DFT results

At the DFT-PBEsol level, scheelite-type PbWO4 [I41/a] shows a second-order elastic constant C44 of 23.20 GPa, a Poisson's ratio (Voigt–Reuss–Hill average) of 0.349, an aggregate compressional wave velocity V_P of 3.566 km s⁻¹, an isotropic aggregate V_S of 1.719 km s⁻¹ and a Θ_D (elastic) of 234.2 K.

At the DFT (r2SCAN) level, zincite (ZnO) shows a CBM effective mass of 0.19 mₑ. When it is measured, the electron mass is 0.24 m_e (wurtzite).

According to PET-OMAD-S (machine-learned potential), cubic Sc4SN3 [Pm-3m, No. 221] has an isotropic aggregate V_S of 5.682 km s⁻¹ and a Θ_D (elastic) of 800.9 K.

According to DFT-PBEsol, zinc-blende CdSe [F-43m, No. 216] (remark: without LO-TO splitting) has a highest-frequency Γ mode without LO–TO splitting of 168 cm⁻¹. As measured, CdSe (F-43m) has a zone-centre TO phonon of 169 cm⁻¹ (zincblende, 300 K).

At the DFT-PBEsol level, ScInN2 [R-3m] (+5.4% shear strain between [0001] and [1-100]) shows a computed electronic band gap of 1.71 eV.

At the BLYP level, cubic YCd [Pm-3m, No. 221] shows a density of states within about 0.2 eV of the Fermi energy of 1.211 states/eV per atom and a mean Fermi velocity ⟨v_F⟩ of 2.920 10⁵ m/s.

At the DFT (r2SCAN) level, cubic SrF2 [Fm-3m, No. 225] shows a reciprocal of the direction-averaged inverse hole effective mass of 2.241 mₑ.

At the PBE+D3 level, tetragonal Al3P2Sb [I-4m2, No. 119] (biaxially strained by -0.8% in the (001) plane) shows a CBM effective mass of 0.35 mₑ.

At the DFT-PBEsol level, tetragonal RhO2 [P42/mnm, No. 136] shows a phonon contribution to the basal-plane electrical resistivity at 300 K of 9.444 uOhm cm, a phonon contribution to the c-axis resistivity at 300 K of 12.36 uOhm cm, a total EPC strength λ of 0.172 and an electronic mean free path at T = 300 K of 11.93 nm. In experiments on RhO2 (P42/mnm), the resistivity is 80 μΩ cm (film, 295 K).

According to DFT (r2SCAN), B2 CuPd [Pm-3m] has a bulk modulus of 173 GPa.

According to DFT-PBEsol, cubic Mg2La [Fd-3m, No. 227] has a total EPC strength λ of 0.704 and an electronic mean free path at T = 300 K of 2.737 nm.

At the DFT-PBEsol level, zinc-blende ZnTe (biaxially strained by -0.5% in the (110) plane) shows a cell volume per atom of 27.7 A^3/atom. Measurements on unstrained ZnTe (F-43m) find a volume of 28.22 Å³/atom (diffraction).